First-principles data

[PBE+D2] 1T-Se₂Ti, isolated sheet, 1 layer: vacuum work function = 5.33 eV
[MACE-MPA-0 (machine-learned potential)] (100)-oriented AuI₃Rb surface (#12), 11.7 Å film: surface formation energy = 0.09 J/m²
[LDA] (100)-oriented AuSe₂Tl surface (#119), 9.1 Å film (remark: doubtful: the cells may differ in a second way, such as a distortion that only some of them made, so their differences needn't come from the stated change): near-Fermi-level density of states (DOS, window half-width ≈ 0.2 eV) = 0.403 states/eV per atom
[PBEsol] Zr5Ge3 (P63/mcm), Sn substituting for Ge, 8.33% Sn: near-Fermi-level density of states (DOS, window half-width ≈ 0.4 eV) = 0.541 states/eV per atom
[r2SCANh] AlBiLa₂O₆ (#148): theoretical band gap Eg = 2.93 eV
[HSE06@PBE] Hf3S5Se (Cm), sheet, 1 layer: ionisation energy = 6.57 eV
[RPBE+D3] (112̄0)-oriented WZ AlAs surface, 10.0 Å film: electron affinity χ = 3.79 eV [observed: AlAs (F-43m): electron affinity 3.5 eV (300 K)]
[LDA] Re₃W₄ (#107), tantalum substitutional on tungsten (Ta_{W}) (site 2 of 4), 25% Ta: near-Fermi-level density of states (DOS, window half-width ≈ 0.4 eV) = 0.765 states/eV per atom
[LDA] cubic GaN, neutral nitrogen monovacancy (V_{N}), 32-atom cell, N-rich: ΔEf = 4.42 eV
[PBE] (110)-oriented Ge₂Si₂TiZr surface (#22), 8.8 Å film: near-Fermi-level density of states (DOS, window half-width ≈ 0.2 eV) = 0.621 states/eV per atom
[PBEsol] (110)-oriented Ag₂AlSc surface (#225), 6.9 Å film: near-Fermi-level density of states (DOS, window half-width ≈ 0.2 eV) = 0.528 states/eV per atom
[PBEsol] (101̄0)-oriented AlN surface, 5.4 Å film: electron affinity χ = 3.19 eV [observed: AlN (P63mc): electron affinity 1.9 eV]
[PBEsol] galena (PbS) (Fm-3m), neutral S interstitial, 32-atom cell, Pb-rich (remark: doubtful: it includes the strain energy of another functional's geometry): ΔEf = 2.29 eV
[HSE06@PBE] In₃SSe₂ (#8): theoretical band gap Eg = 0.99 eV
[PBEsol] AlGaTa₂ (#47): near-Fermi-level density of states (DOS, window half-width ≈ 0.2 eV) = 0.387 states/eV per atom, ⟨vF⟩ = 5.684 10⁵ m/s
[PBE+D3(BJ)] BiSb₃Se₂Te₄ (#8), isolated sheet, 1 layer: electron affinity χ = 4.28 eV
[PBE] C₃NZr₄ (#166): near-Fermi-level density of states (DOS, window half-width ≈ 0.4 eV) = 0.172 states/eV per atom
[LDA] AlGa₃N₄ (#156), neutral aluminum-on-gallium antisite (Al_{Ga}) (site 3 of 3), 32-atom cell: theoretical maximum bandgap in the neighbourhood of the Fermi energy = 2.648 eV, theoretical energy separation between the highest filled and lowest empty states = 2.648 eV [observed: AlGa3N4 (alloy, P63mc): band gap 3.95 eV (film, 106 nm, 300 K, spectroscopic ellipsometry)]
[MEAM (force field)] (112̄0)-oriented L1₁-ordered CuPt surface, 6.8 Å film: surface formation energy = 1.94 J/m²
[AM05] Cd2ZnS2Se (P3m1): theoretical direct band gap = 1.269 eV
[LDA] GeS₂ (#72), neutral sulfur-on-germanium antisite (S_{Ge}), under -2.4% of biaxial strain in the (001) plane, 36-atom cell, Ge-rich (remark: doubtful: it includes the strain energy of another functional's geometry): ΔEf = 3.36 eV
[HSE06@PBE] (0001)-oriented ilmenite-type MgO₃Si surface, 9.1 Å film: ionisation energy = 6.49 eV
[r2SCAN] GaIrTh (#157): lattice parameter a = 7.224 Å, unit-cell edge length c = 4.091 Å
[LDA] GaN₄Sc₃ (#166): theoretical maximum bandgap in the neighbourhood of the Fermi energy = 0.445 eV, theoretical energy separation between the highest filled and lowest empty states = 0.445 eV